Computed values

ordered K₀.₂₅Rb₀.₇₅ClF (No. 38) (shear strain of +3.6% between the [001] and [100] directions) was studied in M08-HX, where its calculated direct band gap equals 7.854 eV.
Within HSE06, ordered Mg₀.₂₅Cd₀.₇₅S (No. 160) (-4.5% biaxial strain parallel to (101̄0), zero out-of-plane strain) is found to have a calculated direct band gap of 2.580 eV, an energy difference ΔE with respect to the unstrained lattice of 45.61 meV atom⁻¹ and an average in-plane stress (tensile positive) of -7.122 GPa.
Within SCAN, BiNa₂K (No. 225) is found to have a calculated direct band gap of 0.370 eV.
Within HSE06, Cs4Rb2PAs (P-6m2) is found to have a calculated direct band gap of 0.740 eV.
Within HSE06, CdGeN2 (I-42d) is found to have a calculated direct band gap of 2.042 eV.
Within SOGGA11-X, Ag2TeI4 (I4/m) (+1.6% biaxial strain in the (100) plane) is found to have a calculated direct band gap of 4.055 eV.
ordered In₀.₂₅Al₀.₇₅N (No. 38) (uniaxial [100] strain of -1.6%) was studied in WC, where its calculated direct band gap equals 2.031 eV.
Ca2SiO4 (Pbam) was studied in DD-RSH-CAM, where its calculated direct band gap equals 7.035 eV.
KLiO (I4/mmm) was studied in HSE06, where its calculated direct band gap equals 2.859 eV.
Within HSE06+D3(BJ), ordered PtZr₀.₅Ti₀.₅S₂Se₂ (No. 12) is found to have a calculated direct band gap of 0.843 eV and a direction-averaged hole mass m_h (harmonic mean) of 0.288 m_e.
SnLa₂SrO₆ (No. 148) (uniaxial [112̄0] strain of -1.5%) was studied in DD-RSH-CAM, where its calculated direct band gap equals 7.167 eV.
Within HSE06, InAlPAs (R3m) (+2% biaxial strain in the (0001) plane) is found to have a calculated direct band gap of 1.803 eV.
Within HSE06, ordered BeZn₀.₅Cd₀.₅Te₂ (No. 7) is found to have a calculated direct band gap of 2.746 eV.
ZnBe₆S₂Se₅ (No. 160) was studied in PBE0, where its calculated direct band gap equals 4.470 eV.
ordered Zn₀.₅Hg₀.₅Se₀.₂₅Te₀.₇₅ (No. 156) ((101̄0) plane strained biaxially by -1.6%) was studied in HISS, where its calculated direct band gap equals 0.657 eV, its energy difference ΔE with respect to the unstrained lattice equals 4.548 meV atom⁻¹ and its average in-plane stress (tensile positive) equals -1.496 GPa.
MgSnO3 (P21/m) was studied in GW (G0W0@r2SCAN), where its calculated direct band gap equals 4.067 eV.
Within HSE06, RhNaSe₂ (No. 166) is found to have a calculated direct band gap of 1.841 eV.
Within TASK, RbScTe2 (R-3m) (-1% uniaxial strain along [1-100]) is found to have a calculated direct band gap of 2.026 eV.
Within B1WC, ordered Sc₀.₂In₀.₄Ga₀.₄N (No. 44) is found to have a calculated direct band gap of 1.924 eV.
Ca₃PCl₃ (No. 65) was studied in RS-DDH, where its calculated direct band gap equals 3.461 eV.
ordered Ga₀.₂₅Al₀.₇₅As₀.₇₅Sb₀.₂₅ (No. 156) ((0001) plane strained biaxially by +1.2%) was studied in B1WC, where its calculated direct band gap equals 0.912 eV, its energy difference ΔE with respect to the unstrained lattice equals 3.142 meV atom⁻¹ and its average in-plane stress (tensile positive) equals 1.809 GPa.
Experiment gives TaScBa2O6 (Fm-3m) a band gap of 4.66 eV (powder, diffuse reflectance). double perovskite TaScBa₂O₆ (No. 225) was studied in mBEEF, where its calculated direct band gap equals 3.635 eV.
When InAs (wurtzite, P63mc) is measured, the band gap is 0.44 eV (nanostructure, 300 K, polarized photocurrent spectroscopy). Within HISS, wurtzite InAs (P63mc) (+2% uniaxial strain along [11-20]) is found to have a calculated direct band gap of 0.760 eV, an energy difference ΔE with respect to the unstrained lattice of 3.051 meV atom⁻¹ and an applied uniaxial stress (σ > 0 for tension) of 1.753 GPa.
Within TASK, ScIn3Te6 (R3) is found to have a calculated direct band gap of 0.767 eV.
Within r2SCAN+SOC, ZnHg₂SSe₂ (No. 44) (fixed Cd₂ZnSSe₂ cell) (remark: doubtful: the gap is so narrow that the bands may be crossed or inverted) is found to have a calculated direct band gap of 0.079 eV.
Within DD-PBE0, Sc2InN3 (P-3m1) (+1% uniaxial strain along [0001], other dimensions held) is found to have a calculated direct band gap of 2.810 eV.
HgCs₂SiSe₄ (No. 82) was studied in r2SCAN, where its calculated direct band gap equals 1.922 eV.
Within HSE06, Y₄Te₃S₄ (No. 12) (shear strain of +2.4% between the [100] and [010] directions) is found to have a calculated direct band gap of 2.189 eV.
Within GW (G0W0@r2SCAN), 2H-WTe2 (P63/mmc) is found to have a calculated direct band gap of 1.350 eV.
Within PBEsol+D3, MgKSbCl₆ (No. 149) is found to have a calculated direct band gap of 3.320 eV.
Within HSE06, OsC₄O₄ (No. 72) is found to have a calculated direct band gap of 3.267 eV.
Within PBEsol0, SnRbAs (No. 160) (fixed KSnAs cell) is found to have a calculated direct band gap of 1.483 eV.